## CrCuS2 [R3m, no. 160], +3% (0001) biaxial strain
r²SCAN results
magnetization M: 0.75 Bohr magnetons per atom

## Ni5PtPd2 [Cmmm, no. 65]
EAM (force field) results
atomic volume: 12.3 Å³/atom

## 10H-SiC [P3m1, no. 156], uniaxial strain ∥ [0001]: -2%
GGA-PBEsol results
m_h* (harmonic average over directions): 0.524 m_e
elastic strain energy: 7.210 meV per atom
uniaxial stress (tension positive): -11.03 GPa
lab value: unstrained SiC (6H, P63mc): hole mass = 1 m_e (single overall value)

## cubic HfSrO3
r²SCAN results
calculated bandgap: 4.34 eV
lab value: band gap = 6.1 eV (cubic perovskite)

## VSeO4 [P21/c], spins alternating (010) planes
r²SCAN results
maximum spin magnetic moment on a single atom: 0.698 Bohr magnetons
energy relative to the ferromagnetically initialized configuration: 0.76 meV per V atom

## La2MnScO6 [P4/mmm], at 3 GPa
PET-OMat-S (machine-learned potential) results
atomic volume: 12.6 Å³/atom

## cubic VSrO3, in the ferromagnetic phase
LDA results
remark: doubtful
maximum spin magnetic moment on a single atom: 0.001 Bohr magnetons

## ordered Sn0.5Ge1.5SiN4 [Pm, no. 6], [001]–[010] shear strain: +2.25%
SevenNet-0 (machine-learned potential) results
elastic strain energy: 1.186 meV per atom
σ_shear: 1.332 GPa

## CoNiSi2 [Pmn21], +2% biaxial strain in the (100) plane, other dimensions held
GFN1-xTB (tight binding) results
elastic strain energy: 10.07 meV per atom
average in-plane stress (tensile positive): 5.726 GPa

## Zn2SrN2 [P-3m1, no. 164]
HSE06 results
calculated bandgap: 1.63 eV
lab value: band gap = 1.6 eV (powder)

## CoMnLa [Imma, no. 74]
PET-OMat-S (machine-learned potential) results
atomic volume: 17.5 Å³/atom

## Si2N2O [Cmc21, no. 36], -1.5% (001) biaxial strain
GGA-PBEsol results
atomic volume: 11.7 Å³/atom
lab value: unstrained Si2N2O (Cmc21): volume = 11.76 Å³/atom (diffraction)

## Ni4CoSi10 [Immm, no. 71], -3% equibiaxial strain in (100), other strain components zero
GGA-PBEsol results
mean nearest-neighbour distance: 2.253 Å
min. Ni–1NN distance: 2.251 Å
longest Ni–neighbour distance in the first coordination sphere: 2.293 Å

## TiHf2O6 [Immm, no. 71]
GGA-PBEsol results
E_f: -3.36 eV atom⁻¹

## TiTaNbN3 [C2/m]
r²SCAN results
mass per unit volume: 9.745 g/cm3
mean nearest-neighbour distance: 2.144 Å
lattice parameter along the a axis: 5.325 Å
lattice parameter b: 9.302 Å
cell length c: 5.318 Å
conventional unit cell angle β: 109.7 degrees

## In3Ag3Au2 [Pmm2, no. 25], uniaxial strain ∥ [100]: -3%
GGA-PBEsol results
remark: doubtful
elastic strain energy: 3.334 meV per atom